First-principles data

Formula, Space group, experiment, Functional, low-frequency dielectric constant
orthorhombic Rb2PbF4, "Pnma, #62", -, DFT-r2SCAN, 11
half-Heusler ZrPtSn, -, -, DFT-r2SCAN, 20
K2Th2P3F, P-6m2, -, DFT-r2SCAN, 22
monoclinic ScZr2O5Br, "P2_1/c, #14", -, r2SCAN+D4, 19
orthorhombic LiMgH3, "Pna2_1, #33", -, DFT-r2SCAN, 13
monoclinic Li3TlCl6, "C2/m, #12", -, r2SCAN+rVV10, 10
orthorhombic TiO(C2O4), "Imm2, #44", -, r2SCAN+D4, 9
Sr2LuTaO6, P21/c, -, DFT-r2SCAN, 27
monoclinic AcBiO2Se, "Cm, #8", -, DFT-r2SCAN, 26
zinc-blende LiI, F-43m, LiI (Fm-3m): static permittivity 16.85, r2SCAN+rVV10, 5
ReO3-type ScF3, -, -, DFT-r2SCAN, 7
tetragonal Cu2AuVSe4, "P-42m, #111", -, DFT-r2SCAN, 9
orthorhombic BN, "Imm2, #44", BN (phase not stated): static permittivity 4.1 (298 K), r2SCAN+D4, 5
tetragonal RbReO4, "I-42m, #121", -, DFT-r2SCAN, 4
AgNbO3, Pmc21, "AgNbO3 (Pbcm): static permittivity 120 (powder, dielectric measurement at 1 MHz)", DFT-r2SCAN, 61
RbBe2F5, C2, -, DFT-r2SCAN, 4